Computed values

Task: estimate the DFT-PBEsol result for Ba substituting for Rb in RbLuSe2 in R-3m (1 in 7).
Answer: computed widest gap near the Fermi level 1.748 eV and computed gap between filled and empty levels 0.000 eV

Task: estimate the r²SCAN0 result for a neutral vacancy on the H sublattice in H3O9P3Sc2 in P6_3/m (34-atom supercell) (remark: doubtful).
Answer: computed widest gap near the Fermi level 4.605 eV

Task: estimate the DFT (LDA) result for a neutral H interstitial in cubic O3W (32-atom supercell) (remark: doubtful).
Answer: computed widest gap near the Fermi level 0.231 eV
As measured, undoped O3W (monoclinic, P21/c) has a band gap of 2.61 eV (powder, UV-vis diffuse reflectance).

Q: What does DFT-PBE give for neutral Ga on the Al site (site 2 of 3) in ordered Ga0.5Al1.5O3 in R3 (40-atom supercell)?
A: The computed widest gap near the Fermi level is 4.698 eV and the computed gap between filled and empty levels is 4.698 eV.
Experiment gives Ga0.5Al1.5O3 (alloy, R-3c) a band gap of 7.88 eV (film, XPS energy-loss onset).

Task: estimate the MS2 result for ordered CdS0.625Se0.375 in Pm.
Answer: computed widest gap near the Fermi level 1.272 eV and computed gap between filled and empty levels 1.272 eV

Q: What does DFT (r2SCAN) give for a neutral vacancy on the Co sublattice in half-Heusler CoSbTi (24-atom supercell)?
A: The computed widest gap near the Fermi level is 0.720 eV and the computed gap between filled and empty levels is 0.000 eV.

Task: estimate the DFT-PBE result for P incorporated on the S sublattice in BiS2Tl in R-3m (biaxial ε∥ = +1.5% on (0001), 12.5% P).
Answer: computed widest gap near the Fermi level 0.284 eV and computed gap between filled and empty levels 0.000 eV
In the lab, undoped BiS2Tl (R-3m) shows a band gap of 0.4 eV.

Task: estimate the DFT-PBEsol result for Zn incorporated on the Al sublattice (site 1 of 3) in Al4Cu3LiO8 in C2 (substitution level 1/8).
Answer: computed widest gap near the Fermi level 1.148 eV and computed gap between filled and empty levels 0.000 eV

Q: What does hybrid DFT (HSE06) give for CdPb2S2Se in P3m1?
A: The computed widest gap near the Fermi level is 1.247 eV and the computed gap between filled and empty levels is 1.247 eV.

Q: What does HSE06@PBE give for a neutral H interstitial in ordered K0.8Na0.2Cl in I4/m (30-atom supercell)?
A: The computed widest gap near the Fermi level is 3.799 eV, the computed gap between filled and empty levels is 3.799 eV, the net spin moment of the cell is 1 μB and the largest spin moment on one atom is 0.238 μB.

Task: estimate the r²SCAN+D3(BJ) result for neutral Al on the As site (next to 1 Al and 3 Ga) in AlAs3Ga2 in P2_1 (24-atom supercell) (remark: doubtful: the moment doesn't fit the electron count, so bands are partly filled on this k-mesh).
Answer: computed widest gap near the Fermi level 0.415 eV and computed gap between filled and empty levels 0.000 eV

Q: What does mBJ give for Mg incorporated on the Zn sublattice in Al2O4Zn spinel in Fd-3m (substitution level 1/4)?
A: The computed widest gap near the Fermi level is 6.232 eV and the computed gap between filled and empty levels is 6.232 eV.

Q: What does DFT-PBE give for Al substituting for Cd in CdZnTe2 in R3m (25% Al)?
A: The computed widest gap near the Fermi level is 0.598 eV and the computed gap between filled and empty levels is 0.000 eV.

Q: What does hybrid DFT (HSE06) give for As2GaIn2P in P3m1?
A: The computed widest gap near the Fermi level is 0.535 eV and the computed gap between filled and empty levels is 0.535 eV.

Task: estimate the PW91 result for TiSn3S6Se2 in Cm.
Answer: computed widest gap near the Fermi level 0.222 eV and computed gap between filled and empty levels 0.222 eV

Q: What does hybrid DFT (HSE06) give for Al2InN3 in P3m1?
A: The computed widest gap near the Fermi level is 1.655 eV and the computed gap between filled and empty levels is 1.655 eV.

Task: estimate the hybrid DFT (HSE06) result for a 2D slab of BiSbSeTe2.
Answer: computed widest gap near the Fermi level 0.918 eV and computed gap between filled and empty levels 0.918 eV

Q: What does HSE06@PBE give for a neutral vacancy on the Se sublattice (site 2 of 2) in gamma-InSe (28-atom supercell)?
A: The computed widest gap near the Fermi level is 1.135 eV and the computed gap between filled and empty levels is 1.135 eV.
Experimentally, undoped InSe (γ, R3m) has a band gap of 1.25 eV (single crystal, 298 K, PL peak energy, exfoliated multilayer flake about 20 nm thick, photoluminescence).

Q: What does DFT-PBE give for LuAl3O6 in R3?
A: The computed widest gap near the Fermi level is 4.852 eV and the computed gap between filled and empty levels is 4.852 eV.

Q: What does DFT (r2SCAN) give for a neutral vacancy on the Ti sublattice (site 1 of 3) in Ge3Pt4SiTi4 in Amm2 (24-atom supercell)?
A: The computed widest gap near the Fermi level is 0.551 eV and the computed gap between filled and empty levels is 0.000 eV.

Q: What does r²SCAN+D3(BJ) give for CaC2-type C2Sr?
A: The computed widest gap near the Fermi level is 1.957 eV and the computed gap between filled and empty levels is 1.957 eV.

Q: What does DFT-PBEsol give for a neutral Se vacancy (site 1 of 6) in a sheet of Bi3SbSe6 (20-atom cell)?
A: The computed widest gap near the Fermi level is 0.400 eV and the computed gap between filled and empty levels is 0.400 eV.

Task: estimate the r²SCAN+D3(BJ) result for HLiO in P4/nmm.
Answer: computed widest gap near the Fermi level 5.038 eV and computed gap between filled and empty levels 5.038 eV

Q: What does BLYP+D3 give for Sn incorporated on the In sublattice (site 2 of 2) in BIn5N6 in P31m (substitution level 1/15)?
A: The computed widest gap near the Fermi level is 0.306 eV and the computed gap between filled and empty levels is 0.000 eV.

Q: What does DFT (r2SCAN) give for Cd2HfZrO6 in R3?
A: The computed widest gap near the Fermi level is 2.848 eV and the computed gap between filled and empty levels is 2.848 eV.

Task: estimate the DFT-PBE result for CaHf2O5 in Cmcm.
Answer: computed widest gap near the Fermi level 4.959 eV and computed gap between filled and empty levels 4.959 eV

Task: estimate the DFT-PBEsol result for HfTiZr2O8 in C222.
Answer: computed widest gap near the Fermi level 3.034 eV and computed gap between filled and empty levels 3.034 eV

Task: estimate the HSEsol result for ordered Ta1.5Nb0.5O5 in Amm2.
Answer: computed widest gap near the Fermi level 4.108 eV and computed gap between filled and empty levels 4.108 eV

Task: estimate the HSE06@PBE result for cubic AlAs.
Answer: computed widest gap near the Fermi level 2.132 eV and computed gap between filled and empty levels 2.132 eV
In experiments on it, the band gap is 2.16 eV (298 K).

Q: What does PBE0 give for Zn incorporated on the In sublattice in InO7ScSi2 in C2 (substitution level 1/4)?
A: The computed widest gap near the Fermi level is 5.100 eV, the computed gap between filled and empty levels is 0.892 eV, the net spin moment of the cell is 1 μB and the largest spin moment on one atom is 0.220 μB.

Q: What does mBJ give for a neutral N vacancy (site 3 of 6) in InAl5N6 in Cm (36-atom cell)?
A: The computed widest gap near the Fermi level is 2.181 eV and the computed gap between filled and empty levels is 0.822 eV.

Task: estimate the TPSS result for N incorporated on the O sublattice in Cu2O2Sr in I4_1/amd (25% N doping).
Answer: computed widest gap near the Fermi level 1.157 eV and computed gap between filled and empty levels 0.000 eV
Experiment gives undoped Cu2O2Sr (I41/amd) a band gap of 3.3 eV.